Calculated properties

| formula | symmetry | system | theory | result | observed |
|---|---|---|---|---|---|
| IrAl5 | C2/m, #12 | - | GGA-PBE | density 5.923 g/cm³; mean distance to the nearest neighbour 2.659 Å; lattice constant a 13.94 Å; lattice constant b 2.937 Å; lattice constant c 4.762 Å; β of the conventional cell 109.7 ° | - |
| CaCdZnO3 | P3m1, #156 | - | GGA-PBEsol | density 4.873 g/cm³; mean distance to the nearest neighbour 2.084 Å; lattice constant a 3.519 Å; lattice constant c 16.89 Å; mean distance from the Ca site to its 4 nearest neighbours 2.197 Å | - |
| YInGa2N4 | P2/m, #10 | - | GGA-PBEsol | density 7.265 g/cm³; mean distance to the nearest neighbour 2.160 Å; lattice constant a 5.440 Å; lattice constant b 3.239 Å; lattice constant c 5.457 Å; β of the conventional cell 108.4 ° | - |
| ZnMn4O8 | R-3m, #166 | - | GGA-PBEsol | density 5.044 g/cm³; mean distance to the nearest neighbour 1.925 Å; lattice constant a 5.612 Å; lattice constant c 14.96 Å; mean distance from the Zn site to its 6 nearest neighbours 2.139 Å | - |
| TiSi2O6 | C2, #5 | - | GGA-PBE | density 2.408 g/cm³; mean distance to the nearest neighbour 1.653 Å; lattice constant a 9.473 Å; lattice constant b 5.052 Å; lattice constant c 5.766 Å; β of the conventional cell 91.18 ° | - |
| boron monoarsenide | P6_3/mmc, #194 | - | rev-vdW-DF2 | density 3.909 g/cm³; mean distance to the nearest neighbour 1.956 Å; lattice constant a 3.388 Å; lattice constant c 7.325 Å; mean distance from the As site to its 3 nearest neighbours 1.956 Å | BAs (F-43m): density = 5.22 g/cm³ |
| ordered Sc0.8In0.2N | I4/m, #87 | - | GGA-PBEsol | density 5.303 g/cm³; mean distance to the nearest neighbour 2.188 Å; lattice constant a 7.129 Å; lattice constant c 4.494 Å; mean distance from the In site to its 6 nearest neighbours 2.307 Å | - |
| ordered In0.5Ga0.5Te | P6_3mc, #186 | - | PBE+D3(BJ) | density 5.605 g/cm³; mean distance to the nearest neighbour 2.696 Å; lattice constant a 4.187 Å; lattice constant c 17.16 Å; mean distance from the Te site to its 3 nearest neighbours 2.774 Å | - |
| PbGeTi2O6 | P4/mmm | - | GGA-PBEsol | density 6.707 g/cm³; mean distance to the nearest neighbour 2.087 Å; lattice constant a 3.881 Å; lattice constant c 7.752 Å; mean distance from the Ti site to its 6 nearest neighbours 1.940 Å | - |
| Mn5Si3-type Zr5Si3 | - | - | GGA-PBEsol | density 5.976 g/cm³; mean distance to the nearest neighbour 2.727 Å; lattice constant a 7.932 Å; lattice constant c 5.511 Å; mean distance from the Zr site to its first shell of neighbours 3.096 Å | density = 5.9 g/cm³, a = 7.88 Å (Mn5Si3 type, carbon-stabilised) |
| Al2SnO5 | Pnma, #62 | - | GGA-PBEsol | density 4.476 g/cm³; mean distance to the nearest neighbour 1.808 Å; lattice constant a 7.876 Å; lattice constant b 6.201 Å; lattice constant c 7.676 Å; mean distance from the Sn site to its 4 nearest neighbours 1.974 Å | - |
| Sr2BiTaO6 | Pmm2, #25 | - | GGA-PBE | density 6.286 g/cm³; mean distance to the nearest neighbour 2.105 Å; lattice constant a 4.008 Å; lattice constant b 7.913 Å; lattice constant c 5.507 Å; mean distance from the Sr site to its 8 nearest neighbours 2.809 Å | - |
| Cd5MgTe6 | C2/m, #12 | - | r²SCAN | density 6.624 g/cm³; mean distance to the nearest neighbour 2.930 Å; lattice constant a 22.52 Å; lattice constant b 4.285 Å; lattice constant c 7.439 Å; β of the conventional cell 109.2 ° | - |
| zinc-blende GaP | F-43m | - | GGA-PBEsol | density 4.161 g/cm³; mean distance to the nearest neighbour 2.354 Å; lattice constant a 5.437 Å; mean distance from the P site to its 4 nearest neighbours 2.354 Å | density = 4130 kg/m³ (cubic -43m), a = 5.45 Å (zincblende, table headed low temperature) |
| L12 Fe3Pt | - | -2.4% isotropic strain within the (001) plane | GGA-PBEsol | density 12.15 g/cm³; mean distance to the nearest neighbour 2.545 Å; shortest distance from Fe to its first shell of neighbours 2.545 Å; longest distance from Fe to its first shell of neighbours 2.627 Å; strain normal to the (001) plane 3.794 % | - |
| V2Se5 | Pbam, #55 | P = 3 GPa | GGA-PBEsol | density 5.650 g/cm³; mean distance to the nearest neighbour 2.326 Å; shortest distance from V to another atom 2.270 Å | - |
| In2GaSb3 | I-4m2, #119 | - | GGA-PBE | density 5.362 g/cm³; mean distance to the nearest neighbour 2.794 Å; lattice constant a 4.596 Å; lattice constant c 19.49 Å; mean distance from the Sb site to its 4 nearest neighbours 2.815 Å | - |
| Hg2ZnSe3 | P3m1, #156 | - | GGA-PBEsol | density 7.280 g/cm³; mean distance to the nearest neighbour 2.554 Å; lattice constant a 4.209 Å; lattice constant c 20.92 Å; mean distance from the Hg site to its 4 nearest neighbours 2.637 Å | - |
| YGa3Te4 | I422, #97 | - | r²SCAN | density 6.218 g/cm³; mean distance to the nearest neighbour 2.898 Å; lattice constant a 7.896 Å; lattice constant c 6.926 Å; mean distance from the Ga site to its first shell of neighbours 3.250 Å | - |
| ScAlBN3 | P3m1, #156 | - | r²SCAN | density 3.375 g/cm³; mean distance to the nearest neighbour 1.763 Å; lattice constant a 3.055 Å; lattice constant c 7.597 Å; mean distance from the Sc site to its 4 nearest neighbours 2.028 Å | - |
| B2 nickel monoaluminide | - | - | GGA-PBE | density 5.876 g/cm³; mean distance to the nearest neighbour 2.505 Å; lattice constant a 2.893 Å; mean distance from the Ni site to its 8 nearest neighbours 2.505 Å | density = 5.86 g/cm³, a = 2.881 Å (B2) |
| ScBi3O6 | P-3m1, #164 | - | GGA-PBE | density 7.710 g/cm³; mean distance to the nearest neighbour 2.296 Å; lattice constant a 3.800 Å; lattice constant c 13.22 Å; mean distance from the Bi site to its first shell of neighbours 2.362 Å | - |
| HfIr3 | Pm-3m, #221 | - | GGA-PBE | density 20.12 g/cm³; mean distance to the nearest neighbour 2.803 Å; lattice constant a 3.965 Å; mean distance from the Ir site to its 12 nearest neighbours 2.803 Å | a = 3.933 Å |
| Cu3AsS4 | P-43m, #215 | - | GGA-PBEsol | density 4.798 g/cm³; mean distance to the nearest neighbour 2.354 Å; lattice constant a 5.146 Å; mean distance from the As site to its 4 nearest neighbours 2.499 Å | Cu3AsS4 (enargite, Pmn21): density = 4.46 g/cm³ (299 K, X-ray cell volume) |
| ordered AlP0.8As0.2 | R3m, #160 | - | GGA-PBEsol | density 2.651 g/cm³; mean distance to the nearest neighbour 2.374 Å; lattice constant a 3.895 Å; lattice constant c 47.72 Å; mean distance from the Al site to its 4 nearest neighbours 2.386 Å | - |
| CoNi2Sn6 | I4/mmm, #139 | - | GGA-PBE | density 8.002 g/cm³; mean distance to the nearest neighbour 2.702 Å; lattice constant a 4.433 Å; lattice constant c 18.76 Å; mean distance from the Sn site to its first shell of neighbours 2.921 Å | - |
| Ta6PtPd | P4/mmm, #123 | - | GGA-PBE | density 16.56 g/cm³; mean distance to the nearest neighbour 2.829 Å; lattice constant a 4.515 Å; lattice constant c 6.825 Å; mean distance from the Ta site to its 14 nearest neighbours 3.017 Å | - |
| ordered GeS1.75Se0.25 | R3m, #160 | - | GGA-PBE | density 3.990 g/cm³; mean distance to the nearest neighbour 2.446 Å; lattice constant a 7.075 Å; lattice constant c 17.11 Å; mean distance from the Ge site to its 6 nearest neighbours 2.458 Å | - |
| ordered Hf0.5Ti0.5O2 | P-4m2, #115 | - | GGA-PBE | density 7.484 g/cm³; mean distance to the nearest neighbour 1.985 Å; lattice constant a 3.504 Å; lattice constant c 5.248 Å; mean distance from the Ti site to its 4 nearest neighbours 1.960 Å | Hf0.5Ti0.5O2 (Pbcn): density = 7.21 g/cm³ |
| Y4PN3 | Pm-3m, #221 | - | GGA-PBE | density 5.258 g/cm³; mean distance to the nearest neighbour 2.567 Å; lattice constant a 5.134 Å; mean distance from the N site to its 6 nearest neighbours 2.567 Å | - |
| Cu3Au-type TaIr3 | - | - | GGA-PBE | density 20.88 g/cm³; mean distance to the nearest neighbour 2.772 Å; lattice constant a 3.920 Å; mean distance from the Ta site to its 12 nearest neighbours 2.772 Å | density = 20.6 g/cm³ (approximate), a = 3.886 Å (diffraction) |
| half-Heusler zirconium nickel stannide | F-43m, #216 | +1% isotropic strain within the (001) plane | GGA-PBEsol | density 7.864 g/cm³; mean distance to the nearest neighbour 2.641 Å; shortest distance from Sn to its first shell of neighbours 2.641 Å; longest distance from Sn to its first shell of neighbours 2.641 Å; strain normal to the (001) plane -0.547 % | unstrained ZrNiSn (MgAgAs type, F-43m): density = 7.81 g/cm³ (X-ray density, X-ray powder diffraction) |